{"compound": "MgHfSb", "space_group": "P4/nmm", "method": "PET-OMAD-S (machine-learned potential)", "volume [Å³/atom]": 22}
{"compound": "MoTaWZr", "space_group": "Pm", "method": "rev-vdW-DF2", "remark": "doubtful: it includes the strain energy of another functional's geometry", "formation energy [eV/atom]": 0.1}
{"compound": "B2 CoGa", "system": "ε_[001] = +1%, uniaxial", "method": "r²SCAN", "energy relative to the unstrained cell [meV/atom]": 0.439, "uniaxial stress, positive in tension [GPa]": 0.990}
{"compound": "STl₂", "space_group": "P3̄m1", "method": "GGA-PBEsol", "remark": "doubtful: it relaxed to a cell whose proportions differ from the given one's by over 8%", "volume [Å³/atom]": 29, "expt.": "volume 28.71 Å³/atom (diffraction)"}
{"compound": "PtB2", "space_group": "Pmmn", "method": "PET-MAD-S 1.6 (machine-learned potential)", "volume [Å³/atom]": 10}
{"compound": "ordered Cd₀.₅Hg₀.₅Se", "space_group": "P4̄m2", "method": "HSE", "remark": "doubtful: it includes the strain energy of another functional's geometry", "energy of mixing from CdSe and HgSe in the F-43m structure [meV/atom]": 5.945}
{"compound": "Ba2In3Sn", "space_group": "Cm", "method": "HSE", "volume [Å³/atom]": 33}
{"compound": "Mg2NbO3", "space_group": "C2/m", "method": "HSE", "remark": "doubtful: a missing or small moment may come from starting with too little spin, or none", "density of states within about 0.4 eV of the Fermi level [states/eV per atom]": 0.127}